When NbSc2Si4V (#6) (1 + 1 superlattice) is calculated with PET-OMAD-S (machine-learned potential), the cell volume per atom is 15.6 Å³ per atom.
We ran r²SCAN on ordered Zn0.5Cd0.5S (#47) (3 + 3 superlattice) and found that its cell volume per atom is 18.3 Å³ per atom.
We ran PET-MAD-S 1.6 (machine-learned potential) on ordered Mg0.5Zn0.5O (#115) (1 + 1 superlattice) and found that its cell volume per atom is 11.8 Å³ per atom.
We ran PBEsol on CoGe2Ni2PdSi2 (#6) (2 + 2 superlattice) and found that its cell volume per atom is 13.0 Å³ per atom.
When TiSnO4 (I-4m2) (1 + 1 superlattice) is calculated with PET-MAD-S 1.6 (machine-learned potential), the cell volume per atom is 12.6 Å³ per atom.
When S2Se2SnZr (#156) is calculated with PBE+D3(BJ), the cell volume per atom is 23.6 Å³ per atom.
We ran PBEsol on cubic perovskite SrTaO3 (Pm-3m) and found that its cell volume per atom is 13.0 Å³ per atom.
We ran r²SCAN on BrClCsISn (#123) (1 + 1 superlattice) and found that its cell volume per atom is 41.0 Å³ per atom.
When AlAsGaP (#115) (2 + 2 superlattice) is calculated with PBEsol, the cell volume per atom is 21.5 Å³ per atom.
When Li2NbO6Ta (#146) (1 + 1 superlattice) is calculated with AM05, the cell volume per atom is 10.7 Å³ per atom.
When cubic Br3CsSn (#221) is calculated with PBE+D3(BJ), the cell volume per atom is 39.0 Å³ per atom.
When Ge2NiPt (#31) is calculated with PBE, the cell volume per atom is 15.4 Å³ per atom.
We ran PET-OMAD-S (machine-learned potential) on BSi2Ti6 (#189) and found that its cell volume per atom is 14.3 Å³ per atom. When it is measured, the volume is 14.86 Å³/atom (diffraction).
We ran PBEsol on MnFeC2O6 (R32) (2 + 2 superlattice) (remark: not the ground state) and found that its cell volume per atom is 9.7 Å³ per atom.
When MoWB8 (Pmmm) (1 + 1 superlattice) is calculated with PBEsol, the cell volume per atom is 8.4 Å³ per atom.
We ran MACE-MPA-0+D3(BJ) (machine-learned potential) on ordered Ge0.5Si0.5O2 (#31) and found that its cell volume per atom is 8.7 Å³ per atom.
We ran SevenNet-0 (machine-learned potential) on Ta3AsP2 (Imm2) and found that its cell volume per atom is 16.6 Å³ per atom.
When 2H-CuGaO2 (#194) is calculated with PBE, the cell volume per atom is 11.4 Å³ per atom. As measured, CuGaO2 (R-3m) has a volume of 11.32 Å³/atom (diffraction).
When Ba2O6TiZr (#123) (1 + 1 superlattice) is calculated with rigid-ion Morse (force field), the cell volume per atom is 13.9 Å³ per atom.
We ran PBEsol on HfOSZr (#156) (1 + 1 superlattice) and found that its cell volume per atom is 14.3 Å³ per atom.
We ran MS2 on CuAu-ordered GaSb0.5As0.5 (1 + 1 superlattice) and found that its cell volume per atom is 25.7 Å³ per atom.
When ordered Mo0.5W0.5Si2 (#123) (1 + 1 superlattice) is calculated with PBEsol, the cell volume per atom is 13.4 Å³ per atom.
We ran PBE on FeSSe (#18) (2 + 2 superlattice) and found that its cell volume per atom is 15.4 Å³ per atom.
When As4CoCu (#2) is calculated with PBE, the cell volume per atom is 17.7 Å³ per atom.